| crystal | symmetry | system | functional | magnetic moment [μB/atom] | lab value |
|---|---|---|---|---|---|
| manganese selenide (MnSe) | R-3m | under an applied pressure of 2 GPa | HSE06 | 0.00 | - |
| FeMnP | P4/nmm | - | PBEsol | 0.00 | - |
| CoNd2O4 | I4/mmm | - | PBE | 1.12 | - |
| Zn2MnBa | P4/mmm | FM | PBE | 0.91 | - |
| Ag3Cr2Ti4O13 | C2/m | - | r2SCAN | 0.23 | - |
| chromium diselenide (CrSe2) | - | isolated sheet | HSE06 | 0.78 | - |
| Co3MnBa6O12 | C2 | - | r2SCAN | 0.27 | - |
| HfV3O8 | Pmmm | - | r2SCAN | 0.25 | - |
| IrCoPb3O6 | R-3c | - | PBE+U | 0.00 | - |
| FeMnTi2 | P4/mmm | +0.75% equibiaxial strain in (001) | LDA (VWN) | 0.08 | - |
| perovskite potassium cobalt fluoride | Pm-3m | - | PBEsol | 0.00 | - |
| Cr2BiYO6 | R3 | +3.6% equibiaxial strain in (0001) | PBE | 0.60 | - |
| MnMgF4 | Cmmm | +3% strain along the [010] axis, no transverse cell relaxation | LDA (VWN) | 0.83 | - |
| Lu4Mn7Ge6 | Im-3m | - | PBE | 0.60 | - |
| MnCo3 | P4/mmm | - | PBEsol | 2.07 | Co0.75Mn0.25 (alloy, Fm-3m): saturation moment per atom = 0.5 μB (magnetisation) |
| Fe3Li2SbO8 | Cc | - | r2SCAN | 0.00 | - |